DFT results

monoclinic (NO)F·4HF [Cc] by HSE -> computed band gap 5.76 eV
orthorhombic CrMoSe2S2 [Pmc2_1] by HSE -> computed band gap 0.85 eV
monoclinic GaSb3O6 [P2_1] by HSE -> computed band gap 3.34 eV
tetragonal LiBaAs [P4/nmm] by rev-vdW-DF2 -> computed band gap 0.20 eV
trigonal Hg5CdS6 [P31m] by HSE -> computed band gap 0.71 eV
trigonal Ba2Y3Te4F2 [P-3m1] by r²SCAN+rVV10 -> computed band gap 0.00 eV
orthorhombic PbSe4 [P2_12_12_1] by evGW0 -> computed band gap 1.78 eV
rhombohedral LiRuAlH6 [R3] by HSE -> computed band gap 3.81 eV
monoclinic K2SiS4 [C2] by HSE -> computed band gap 3.89 eV
tetragonal KFe2As2 [I4/mmm] by r²SCAN -> computed band gap 0.12 eV [lab value: band gap = 0 eV (a metal, no gap)]
MgTiVB2N2 [R3m] by r²SCAN -> computed band gap 0.00 eV
rhombohedral Li2Ge2(AsO6)(AsO4) [R3] by HSE -> computed band gap 4.20 eV
GdAu3O6 [P31m] by HSE -> computed band gap 3.22 eV
cubic Cs4Ge3Si [P-43n] by HSE -> computed band gap 1.97 eV
rhombohedral Ga2Ge2TeSe [R3m] by HSE -> computed band gap 0.91 eV
ZnSiO3 [Pnma] by PBE0 -> computed band gap 6.65 eV